Calculations on YGe2TaO8 (I-4m2, no. 119) with HSE03 yield a calculated smallest direct gap of 5.198 eV.
With DFT (r2SCAN), we obtain for Al5PtCo4 (P4/mmm, no. 123) (-0.8% biaxial strain in the (001) plane) a strain normal to the (001) plane of 0.806 %.
Calculations on Ir2SrSi2 (I4/mmm, no. 139) with DFT (r2SCAN) yield a lattice constant a of 4.135 Å, a lattice constant c of 10.47 Å, a density of 9.800 g/cm³, a mean distance to the nearest neighbour of 2.568 Å, a shortest distance from Ir to its first shell of neighbours of 2.400 Å and a longest distance from Ir to its first shell of neighbours of 2.400 Å.
With vdW-DF3-opt1, we obtain for Pd2RbCs3H4 (Amm2, no. 38) a calculated band gap of 1.16 eV.
Calculations on SnNi2La2SiAs2 (P4mm, no. 99) (-0.5% biaxial strain in the (001) plane) with DFT-LDA yield a density of states within about 0.2 eV of the Fermi level of 0.606 states/eV per atom.
With rev-vdW-DF2, we obtain for Be2F3I (Cm, no. 8) a volume of 19.0 Å³ per atom.
Experimentally, unstrained Ta2O5 (Amm2) has a band gap of 4.0 eV (powder, diffuse reflectance). With hybrid DFT (HSE06), we obtain for Ta2O5 (C2/m, no. 12) (+1.5% shear strain between [001] and [010]) a calculated band gap of 4.72 eV.
Calculations on Hf3Pb2CaO9 (Cmmm, no. 65) with vdW-DF-cx (remark: doubtful) yield a hole mass (harmonic mean over directions) of 1.637 m_e.
With DFT (r2SCAN), we obtain for Sr2ScFe3O9 (P-3m1) (on the lattice of Sr2LaFe3O9) a density of states within about 0.4 eV of the Fermi level of 0.227 states/eV per atom, a spin polarisation near the Fermi level of -11.98 % and a largest spin moment on one atom of 3.600 μB.
Calculations on SnNbZrS6 (P-31c, no. 163) with rev-vdW-DF2 yield a calculated band gap of 0.00 eV.
Calculations on Fe2MnSi (P4_2/mmc, no. 131) with DFT (r2SCAN) yield a density of states within about 0.4 eV of the Fermi level of 0.660 states/eV per atom, a spin polarisation near the Fermi level of 80.27 %, a largest spin moment on one atom of 3.221 μB and an energy relative to the Fm-3m order of 84.06 meV/atom.
With r2SCAN+rVV10, we obtain for NbSe2 (P6_3/mmc, no. 194) (remark: doubtful: it includes the strain energy of another functional's geometry) an energy of formation of -0.98 eV per atom.
Calculations on TiHfN2 (R-3m) with DFT (PBEsol) yield a density of states within about 0.2 eV of the Fermi level of 0.388 states/eV per atom and a mean Fermi velocity of 6.655 10⁵ m/s.
With PET-OMat-S (machine-learned potential), we obtain for chalcopyrite InLiS2 (I-42d, no. 122) a lowest optical phonon at the zone centre (negative if imaginary) of 88.43 cm⁻¹.
Calculations on Al2In (P-3m1, no. 164) (-1% biaxial strain in the (0001) plane) with DFT (r2SCAN) (remark: without LO-TO splitting) yield a top optical phonon of 269 cm⁻¹.
With optPBE-vdW, we obtain for PtSnTiS6 (P3m1, no. 156) (on the lattice of NbSnPtS6) a calculated band gap of 0.33 eV.